{"compound": "Ca2ScAsO6", "space_group": "Fm-3m", "method": "SevenNet-0 (machine-learned potential)", "bulk modulus [GPa]": 177}
{"compound": "MgK2SiTeSe3", "space_group": "Cm", "method": "PET-OMat-S (machine-learned potential)", "bulk modulus [GPa]": 19}
{"compound": "orthorhombic Al5CdSr4", "space_group": "Amm2", "method": "r2SCAN meta-GGA", "bulk modulus [GPa]": 33}
{"compound": "BaPbTaNbO6", "space_group": "F-43m", "method": "MACE-MPA-0 (machine-learned potential)", "bulk modulus [GPa]": 166}
{"compound": "tetragonal InLa4Pd5", "space_group": "P4/mmm", "method": "SevenNet-l3i5 (machine-learned potential)", "bulk modulus [GPa]": 69}
{"compound": "trigonal BaCoFeO6", "space_group": "P312", "system": "at 1.5 GPa", "method": "r2SCAN meta-GGA", "bulk modulus [GPa]": 117}
{"compound": "tetragonal Cd2Cu9Ge", "space_group": "P4/mmm", "method": "r2SCAN meta-GGA", "bulk modulus [GPa]": 133}
{"compound": "K2NiF4-type Ca2SiO4", "space_group": "I4/mmm", "method": "DFT-LDA", "bulk modulus [GPa]": 184, "expt.": "Ca2SiO4 (P21/c): bulk modulus = 103 GPa (powder)"}
{"compound": "orthorhombic Ag2I4Mg", "space_group": "Cmmm", "method": "vdW-DF2", "bulk modulus [GPa]": 28}
{"compound": "triclinic NiO8PdPt2", "space_group": "P-1", "method": "rVV10", "bulk modulus [GPa]": 82}
{"compound": "K2ReF6", "space_group": "P-3m1", "method": "r2SCAN meta-GGA", "bulk modulus [GPa]": 36}
{"compound": "hexagonal Al6In2Mn", "space_group": "P-62c", "method": "SevenNet-l3i5 (machine-learned potential)", "bulk modulus [GPa]": 50}
{"compound": "cubic Cu7W", "space_group": "Fm-3m", "method": "r2SCAN meta-GGA", "bulk modulus [GPa]": 176}
{"compound": "InGa5P2As4", "space_group": "P3m1", "method": "MACE-MPA-0 (machine-learned potential)", "bulk modulus [GPa]": 66}
{"compound": "hexagonal GeInSb", "space_group": "P63mc", "method": "MACE-MPA-0 (machine-learned potential)", "bulk modulus [GPa]": 28}
{"compound": "hexagonal O7P2Si", "space_group": "P63/m", "method": "DFT (PBEsol)", "bulk modulus [GPa]": 85}
{"compound": "Au3Cu4In2", "space_group": "C2/m", "method": "DFT (PBEsol)", "bulk modulus [GPa]": 140}
{"compound": "rhombohedral Al2Co4CrRu", "space_group": "R-3m", "method": "DFT (PBEsol)", "bulk modulus [GPa]": 214}
{"compound": "tetragonal N4Rb2TiW", "space_group": "I-4", "method": "MACE-MPA-0 (machine-learned potential)", "remark": "doubtful: the cell is unstable against strain in DFT", "bulk modulus [GPa]": 55}
{"compound": "CoCuAl", "space_group": "I4mm", "method": "DFT (PBEsol)", "bulk modulus [GPa]": 174}
{"compound": "Sr3SiH2", "space_group": "Cmcm", "method": "DFT (PBEsol)", "bulk modulus [GPa]": 31}
{"compound": "monoclinic CoPdPtY4", "space_group": "P2/m", "method": "r2SCAN meta-GGA", "bulk modulus [GPa]": 85}
{"compound": "monoclinic CdNa2SSe3Sn", "space_group": "Cm", "method": "r2SCAN meta-GGA", "bulk modulus [GPa]": 32}
{"compound": "tetragonal AsCa2H", "space_group": "P4/nmm", "method": "DFT (PBEsol)", "bulk modulus [GPa]": 51}
{"compound": "Be3Cd3SeTe5", "space_group": "P3m1", "method": "DFT (PBEsol)", "bulk modulus [GPa]": 49}
{"compound": "Al3S4", "space_group": "C2/m", "method": "DFT (PBEsol)", "bulk modulus [GPa]": 74}
{"compound": "La2TaPt4Si3", "space_group": "P-4m2", "system": "on the lattice of Ca2TaPt4Si3", "method": "DFT (PBEsol)", "bulk modulus [GPa]": 191}
{"compound": "triclinic AgAlCd2Se4", "space_group": "P1", "system": "P1 order with 58% unlike pairs", "method": "PET-OMat-S (machine-learned potential)", "bulk modulus [GPa]": 40}
{"compound": "rhombohedral ordered Mg0.5Hg0.5S0.25Se0.75", "space_group": "R3m", "method": "PET-OMat-S (machine-learned potential)", "bulk modulus [GPa]": 45}
{"compound": "cubic GeLiRhTi", "space_group": "F-43m", "system": "on the lattice of LiHfRhGe", "method": "DFT (PBEsol)", "bulk modulus [GPa]": 100}
{"compound": "cubic PdTe", "space_group": "F-43m", "method": "r2SCAN meta-GGA", "bulk modulus [GPa]": 76}
{"compound": "HfZrS2Se2", "space_group": "P2/m", "method": "rev-vdW-DF2", "bulk modulus [GPa]": 36}